Simulation summary

Within r2SCAN meta-GGA, triclinic C4F2O2Tl (P-1) (+1.5% uniaxial strain along [010]) is found to have a volume of 13.4 Å³/atom. When unstrained C4F2O2Tl (P-1) is measured, the volume is 13.59 Å³/atom (293 K, diffraction).
Within DFT-LDA, tetragonal HgPb3Te4 (P4/mmm) is found to have a formation energy of -0.26 eV/atom.
Within MACE-MPA-0 (machine-learned potential), tetragonal AlCuMg2Te4 (I-42m) is found to have a formation energy of -0.62 eV/atom.
Zr2Nb2CN (P3m1) was studied in r2SCAN meta-GGA, where its density of states within about 0.2 eV of the Fermi level equals 0.628 states/eV per atom.
trigonal O6PbTa2 (P-31m) was studied in HSE06+BSE, where its binding energy of the lowest direct exciton equals 0.385 eV, its energy of the lowest bright exciton equals 4.047 eV and its refractive index at 589 nm with excitons equals 2.292.
tetragonal CoFe6Rh (P-4m2) was studied in DFT (PBEsol), where its density of states within about 0.4 eV of the Fermi level equals 0.892 states/eV per atom, its spin polarisation near the Fermi level equals -10.78 % and its largest spin moment on one atom equals 2.562 μB.
tetragonal Au2MnSe4Si (I-42m) was studied in r2SCAN meta-GGA, where its magnetic moment equals 0.62 μB/atom.
β-Mn2O7V2 (C2/m) was studied in r2SCAN meta-GGA, where its magnetic moment equals 0.91 μB/atom.
triclinic Al2Au3GaTi3Zn3 (P-1) (P-1 order with 67% unlike pairs) was studied in PET-OMAD-S (machine-learned potential), where its volume equals 15.3 Å³/atom.
Within r2SCAN meta-GGA, orthorhombic N2TeZr2 (Immm) (+3% biaxial strain in the (001) plane, other dimensions held) is found to have an onset of strong absorption (10 per μm) of 2.422 eV, a reflectance at 589 nm of 33.16 %, a refractive index at 589 nm of 3.709, an extinction coefficient at 589 nm of 0.150, a refractive index at 193 nm of 2.058 and an extinction coefficient at 193 nm of 1.601.
Within PBEsol+SOC, hexagonal CuFeO2 (P6_3/mmc) (spins parallel) is found to have a largest spin moment on one atom of 1.007 μB and a largest orbital moment on one atom, in size of 0.113 μB. Measurements on CuFeO2 (R-3m) find an ordered moment of 4.4 μB (for Fe, by neutron diffraction).
Ruddlesden-Popper O4SnSr2 (I4/mmm) was studied in DFT (PBEsol), where its calculated smallest direct gap equals 3.187 eV. When O4SnSr2 (Cmce) is measured, the optical gap is 4.6 eV (roughly, at an unstated temperature, by optical absorption).
Within DFT (PBEsol), rhombohedral Cd3SeSn2Te4 (R3m) (remark: doubtful: it relaxed to a cell whose proportions differ from the given one's by over 8%) is found to have a formation energy of -0.31 eV/atom.
Within DFT (PBEsol), orthorhombic Mo2Nb3Rh (Cmmm) is found to have a volume of 16.0 Å³/atom.
Within DFT (PBEsol), TaNiGa2 (P4/mmm) is found to have a formation energy of -0.29 eV/atom.
Within mTASK, Nb7Co6 (R-3m) (+1.5% uniaxial strain along [11-20]) is found to have a density of states within about 0.4 eV of the Fermi level of 0.947 states/eV per atom.